Calculated properties

According to DFT (r2SCAN), monoclinic SrNb2Si4O14 (Pc, monoclinic) has a calculated band gap Eg of 4.27 eV.

According to r2SCAN+rVV10, cubic Sc2Cd2O (Fd-3m, cubic) has a bulk modulus B0 of 85 GPa.

At the hybrid DFT (HSE06) level, SnSb (P63/mmc) shows a calculated band gap Eg of 0.00 eV. Experiment gives SnSb (alloy, R-3m) a band gap of 0 eV (metallic, no gap).

According to r2SCAN+rVV10, trigonal TlAs2O6 (P-31m, trigonal) has a transport spin polarization (negative if minority spins dominate) of 0.00 %, a vF (rms) of 4.04 10⁵ m/s, a ħω_p (minimum over directions) of 2.42 eV, a ρλ product of 25.6 10⁻¹⁶ Ω m², a resistivity × electron MFP, best axis of 17.6 10⁻¹⁶ Ω m² and a resistivity–mean free path product along the least favorable axis of 33.0 10⁻¹⁶ Ω m².